First-principles data

PBEsol run on NiGa [Cmcm] finished: volume = 12 Å³ per atom [observed: NiGa (Pm-3m): volume = 12.02 Å³/atom (diffraction)]
r2SCAN run on LaAlBr6 [Fm-3m] finished: volume = 40 Å³ per atom
PBEsol run on Pb2SeTe [P4/nmm] finished: volume = 31 Å³ per atom
r2SCAN0 run on Pb7SnSe8 [Fm-3m] finished: volume = 29 Å³ per atom
HSE06 run on Cs2SrSe2O8 [R-3m] finished: volume = 18 Å³ per atom
PET-OMAD-S (machine-learned potential) run on L12 Ni3Sn [Pm-3m] finished: volume = 12 Å³ per atom [observed: volume = 13.03 Å³/atom (diffraction)]
PBEsol run on LaCuGa2Al4 [P4/mmm] finished: volume = 18 Å³ per atom
r2SCAN run on BaSiO3 [R-3m], -4.5% uniaxial strain along [1-100] finished: volume = 12 Å³ per atom
EAM (force field) run on Pt [Fm-3m], +1% biaxial strain in the (110) plane finished: volume = 15 Å³ per atom [observed: unstrained Pt (Fm-3m): volume = 15.09 Å³/atom (diffraction)]
r2SCAN run on Sr3Ga2SnGe [Imm2] finished: volume = 29 Å³ per atom
PBEsol run on Rh5Al3 [Cmmm] finished: volume = 13 Å³ per atom
r2SCAN run on InB4P4Sb [Imm2] finished: volume = 15 Å³ per atom
rev-vdW-DF2 run on BaAu2Sn [R-3m] finished: volume = 29 Å³ per atom
r2SCAN+rVV10 run on Li2Bi2O2SSe [P4mm] finished: volume = 17 Å³ per atom
SevenNet-0 (machine-learned potential) run on La3InS6 [R3] finished: volume = 28 Å³ per atom [observed: La3InS6 (P21212): volume = 24.05 Å³/atom (diffraction)]
Stillinger-Weber (force field) run on Cd3ZnTe4 [R3m] finished: volume = 32 Å³ per atom
r2SCAN+rVV10 run on Pb4At5I3 [Cm] finished: volume = 44 Å³ per atom
PET-OMat-S (machine-learned potential) run on RbAuC2 [P42/mmc] finished: volume = 28 Å³ per atom
HSE06+D3(BJ) run on ScInO2ClBr [Pmm2] finished: volume = 19 Å³ per atom
r2SCAN run on LiYAl4 [P-3m1] finished: volume = 19 Å³ per atom
PBEsol run on TiVGe [P4/nmm] finished: volume = 15 Å³ per atom
r2SCAN run on Sr2AlAsO6 [Fm-3m], -1% uniaxial strain along [111] finished: volume = 11 Å³ per atom
PBEsol run on Ag3NbSe3Te [R3m] finished: volume = 29 Å³ per atom
r2SCAN+D3(BJ) run on InP [P4/nmm] finished: volume = 22 Å³ per atom [observed: InP (F-43m): volume = 25.27 Å³/atom (diffraction)]